{"compound": "calcium indium tantalum oxide (Ca₂InTaO₆)", "space_group": "P2₁/c, monoclinic", "method": "DFT-PBEsol", "bulk modulus B0 [GPa]": 159}
{"compound": "SrCd4O5", "space_group": "I4/m", "method": "DFT (r2SCAN)", "bulk modulus B0 [GPa]": 131}
{"compound": "CaLaCrMoO6", "space_group": "Pc", "method": "DFT (r2SCAN)", "bulk modulus B0 [GPa]": 186}
{"compound": "TaV4Tc3", "space_group": "Im-3m", "method": "DFT (r2SCAN)", "bulk modulus B0 [GPa]": 253}
{"compound": "copper tin antimonide (CuSn₂Sb₃)", "space_group": "R3m, rhombohedral", "method": "r²SCAN+rVV10", "bulk modulus B0 [GPa]": 66}
{"compound": "sodium scandium molybdenum oxide (Na₉ScMo₆O₂₄)", "space_group": "R3̄, rhombohedral", "method": "DFT (r2SCAN)", "bulk modulus B0 [GPa]": 32}
{"compound": "Mn₄OF₆", "space_group": "P4₂/nmc, tetragonal", "method": "r²SCAN+U", "bulk modulus B0 [GPa]": 110}
{"compound": "CuBF₅", "space_group": "C2/c, monoclinic", "method": "DFT (r2SCAN)", "bulk modulus B0 [GPa]": 24}
{"compound": "BeCN₂", "space_group": "I4̄m2, tetragonal", "method": "DFT (r2SCAN)", "bulk modulus B0 [GPa]": 126}
{"compound": "Sc₂SiSe", "space_group": "I4₁/amd, tetragonal", "method": "DFT (r2SCAN)", "bulk modulus B0 [GPa]": 82}
{"compound": "intermetallic CaPdIn₄", "space_group": "Pmma, orthorhombic", "method": "DFT (r2SCAN)", "bulk modulus B0 [GPa]": 58}
{"compound": "strontium lanthanum tungsten oxide (SrLa₂WO₇)", "space_group": "P2₁/c, monoclinic", "method": "DFT (r2SCAN)", "bulk modulus B0 [GPa]": 106}
{"compound": "intermetallic Zr₄InSn₇", "space_group": "I4̄m2, tetragonal", "method": "DFT (r2SCAN)", "bulk modulus B0 [GPa]": 92}
{"compound": "strontium vanadium oxide (SrV₄O₁₀)", "space_group": "P1̄, triclinic", "method": "r²SCAN+U", "bulk modulus B0 [GPa]": 100}
{"compound": "strontium titanium niobium oxide (SrTi₂Nb₂O₆)", "space_group": "P4/mmm, tetragonal", "method": "DFT (r2SCAN)", "bulk modulus B0 [GPa]": 196}
{"compound": "magnesium metastannate", "space_group": "R3c, rhombohedral", "method": "DFT (r2SCAN)", "bulk modulus B0 [GPa]": 176}
{"compound": "Ga₅As₃Se₃", "space_group": "Pmm2, orthorhombic", "method": "DFT (r2SCAN)", "bulk modulus B0 [GPa]": 51}
{"compound": "antifluorite dimagnesium silicide", "observed": "bulk modulus 55 GPa", "method": "DFT (r2SCAN)", "bulk modulus B0 [GPa]": 58}
{"compound": "ZrTi2Ge", "space_group": "Cmcm", "method": "DFT (r2SCAN)", "bulk modulus B0 [GPa]": 126}
{"compound": "gadolinium aluminum garnet (GAG)", "method": "DFT (r2SCAN)", "bulk modulus B0 [GPa]": 185}
{"compound": "KGaSb4", "space_group": "Pnma", "method": "DFT (r2SCAN)", "bulk modulus B0 [GPa]": 24}
{"compound": "intermetallic LiFe₂", "space_group": "Fd3̄m, cubic", "method": "DFT (r2SCAN)", "bulk modulus B0 [GPa]": 79}
{"compound": "indium(II) telluride", "space_group": "I4/mcm, tetragonal", "observed": "bulk modulus 28.7 GPa (high-pressure diffraction)", "method": "DFT-PBEsol", "bulk modulus B0 [GPa]": 26}
{"compound": "intermetallic ZrCu₈In₃", "space_group": "R3m, rhombohedral", "method": "r²SCAN+rVV10", "bulk modulus B0 [GPa]": 135}
{"compound": "intermetallic CaNi₃", "space_group": "R3̄m, rhombohedral", "method": "DFT (r2SCAN)", "bulk modulus B0 [GPa]": 116}
{"compound": "ordered Mg₀.₇₅Zn₀.₂₅O", "space_group": "I4/mmm, tetragonal", "method": "DFT (r2SCAN)", "bulk modulus B0 [GPa]": 175}
{"compound": "USe₂Br₂", "space_group": "P1̄, triclinic", "method": "r²SCAN+rVV10", "bulk modulus B0 [GPa]": 19}
{"compound": "intermetallic Zr₆MnBi₂", "space_group": "P6̄2m, hexagonal", "method": "r²SCAN+rVV10", "bulk modulus B0 [GPa]": 103}
{"compound": "lithium hafnium vanadium oxide (Li₃Hf₂V₃O₁₀)", "space_group": "P1̄, triclinic", "method": "r²SCAN+U", "bulk modulus B0 [GPa]": 101}
{"compound": "Ga4SbSe3", "space_group": "I4/mmm", "method": "r²SCAN+rVV10", "bulk modulus B0 [GPa]": 69}
{"compound": "YAsTe", "space_group": "Pnma, orthorhombic", "method": "DFT (r2SCAN)", "bulk modulus B0 [GPa]": 68}
{"compound": "intermetallic Dy₃Ni₆Ga₂", "space_group": "Im3̄m, cubic", "method": "r²SCAN+rVV10", "bulk modulus B0 [GPa]": 116}